DFT results

Task: estimate the SevenNet-0 (machine-learned potential) result for LuZnSn [Ima2] (remark: doubtful: it relaxed to a cell whose proportions differ from the given one's by over 8%).
Answer: lowest zone-center optical phonon frequency (negative if imaginary) 20.73 cm-1

Q: What does LDA give for ordered Ga0.25Al0.75N [P-43m]?
A: The relative permittivity ε_r (electronic contribution, averaged over directions) is 4.865, the orientationally averaged refractive index in the long-wavelength limit is 2.206 and the n_e − n_o is 0.000.

Q: What does PET-OMat-S (machine-learned potential) give for rock-salt indium(III) nitride [Fm-3m]?
A: The mean atomic volume is 13.1 Å³/atom.
In the lab, InN (P63mc) shows a volume of 15.39 Å³/atom (diffraction).

Q: What does PET-MAD-S 1.6 (machine-learned potential) give for Re2N3F3 [C2] (+0.75% uniaxial strain along [001])?
A: The strain energy per atom is 0.270 meV atom⁻¹ and the axial stress under uniaxial loading (tensile positive) is 0.892 GPa.